Computed values

NaN₃ (P4/mbm) by r2SCAN (remark: without LO-TO splitting) -> top zone-centre optical mode 2171 cm^-1
Mo₃Mn (Pm3̄n) by r2SCAN -> mass density 9.49 g cm⁻³, energy relative to competing phases 64 meV per atom, cohesive energy (E_coh) 4.97 eV per atom, DOS at E_F 0.91 per eV per atom
trirutile MgSb₂O₆ by r2SCAN -> average volume per atom 11.2 Å³/atom [expt.: volume = 10.97 Å³/atom (diffraction)]
γ-PdCl2 (P21/c) by r²SCAN+rVV10 -> ΔE_f -0.71 eV per atom [expt.: PdCl2 (phase not stated): formation enthalpy = -172 kJ/mol]
YRu₂Si₂ (I4/mmm) by r²SCAN+rVV10 -> mass density 7.02 g cm⁻³, energy relative to competing phases -169 meV per atom, cohesive energy (E_coh) 6.44 eV per atom, DOS at E_F 0.42 per eV per atom
Li₂MgF₄ (Cmmm) by r²SCAN+U -> theoretical band-gap energy 8.88 eV
BaH₂ (P6₃/mmc) by HSE06+D3, of the electrons alone, at long wavelengths -> refractive index (RI) 2.026, optical anisotropy Δn 0.177
ZnPtUO₆ (P312) by HSE06 -> theoretical band-gap energy 3.07 eV
Dy4Pd5Bi4 (P-43m) by a learned potential, Reuss's bound at 300 K, on a structure that the potential relaxed and DFT didn't -> MLFF Reuss bound on the bulk modulus at room temperature 89.4 GPa
γ-Ge₃N₄ (Fd3̄m) by HSE06 -> theoretical direct band gap 3.49 eV
ThOsBN (P4/nmm) by r²SCAN, quasi-harmonic to first order -> c-axis CTE at room temperature (r2SCAN) 5.7 ppm/K
Pd2HgZn (I4/mmm) by PBE -> ΔE_f -0.33 eV per atom
La₂Te (P4/nmm) by r²SCAN+rVV10 -> ΔE_f -1.18 eV per atom
Ba2ZnTeO6 (R-3m) by G₀W₀@r²SCAN -> min. E_g^dir (G0W0, r2SCAN start) 4.50 eV, difference between the direct and fundamental band gaps (G0W0 from r2SCAN) 0.10 eV
Ba₃Si₃F₂ (Cmcm) by r2SCAN -> mass density 4.22 g cm⁻³, energy relative to competing phases 103 meV per atom, cohesive energy (E_coh) 4.51 eV per atom, DOS at E_F 0.40 per eV per atom
CsWO₃F (Cm) by PBE0 -> ΔE_f -2.42 eV per atom
CdUO4 (R-3m) by r²SCAN+U -> theoretical direct band gap 2.65 eV
BaMg2Pb2 (I4/mmm) by r2SCAN -> average volume per atom 31.1 Å³/atom [expt.: BaMg2Pb2 (P4/nmm): volume = 30.27 Å³/atom (diffraction)]
LaCoN₃ (C2/m) by r2SCAN -> theoretical band-gap energy 0.68 eV
Li₂BeCl₄ (R3̄), temperature: 300 by Boltzmann equation in PET-MAD, on a structure that the potential relaxed and DFT didn't -> coherence fraction κ_C/κ_L at room temperature (MLIP, BTE) 48 %, relative contribution of four-phonon processes to the scattering of heat-carrying modes at room temperature, from the Boltzmann transport equation with a machine-learned potential 22 %, Λ_50 at room temperature (phonon BTE, MLIP) 7.1 nm
L21 ScNi₂In by isotropic Eliashberg theory in PBEsol -> T_c (isotropic Migdal–Eliashberg) 0.0 K
Rb2BiS2F (P-3m1) by r²SCAN+rVV10 -> average volume per atom 26.2 Å³/atom
Ca₂ZnGa₂ (Cmcm) by r2SCAN -> mass density 4.12 g cm⁻³, energy relative to competing phases 24 meV per atom, cohesive energy (E_coh) 2.74 eV per atom, DOS at E_F 0.36 per eV per atom
PdIBr (Pc) by r²SCAN+rVV10 -> magnetic moment per atom 0.00 μ_B/atom